[PBEsol] ordered Ga₀.₂₅Al₀.₇₅As₀.₅P₀.₂₅Sb₀.₂₅ (space group Pm), (001) plane strained biaxially by -1%: cell volume per atom = 23 Å³/atom
[PBEsol0] Ga3AlNP3 (space group Pmm2): cell volume per atom = 17 Å³/atom
[Tersoff (force field)] GeSi₂ (space group Imma), external pressure of 4 GPa: cell volume per atom = 20 Å³/atom
[r²SCAN-L] ReB2-type RuB₂, uniaxial [0001] strain of -1%: cell volume per atom = 9 Å³/atom; vs measured: unstrained RuB2 (Pmmn): volume = 8.97 Å³/atom (diffraction)
[HSE06] In₂HgSrGe (space group I4mm): cell volume per atom = 27 Å³/atom
[SevenNet-0 (machine-learned potential)] LaLiS₂ (space group P3̄m1): cell volume per atom = 24 Å³/atom
[PBEsol+D3] GaHg₂AgTe₄ (space group I4̄2m): cell volume per atom = 31 Å³/atom
[sX-LDA] ZnCd2HgSe4 (space group Cm): cell volume per atom = 27 Å³/atom
[PBEsol] Pt3Au2 (space group P-3m1), +2% biaxial strain in the (11-20) plane: cell volume per atom = 16 Å³/atom
[MS1] Ag2POF5 (space group Imm2): cell volume per atom = 17 Å³/atom
[PBEsol] GaZnAu (space group P6̄2m): cell volume per atom = 16 Å³/atom
[r2SCAN] NbCu₃Se₃Te (space group R3m): cell volume per atom = 24 Å³/atom
[r2SCAN] Ag₂Y₃Sc (space group P4/mmm): cell volume per atom = 26 Å³/atom
[PET-OMAD-S (machine-learned potential)] TiW₃ (space group Pm3̄n): cell volume per atom = 16 Å³/atom
[WC] Ti2InZn (space group P4/mmm): cell volume per atom = 17 Å³/atom
[r2SCAN] chalcopyrite CdGeAs₂: cell volume per atom = 25 Å³/atom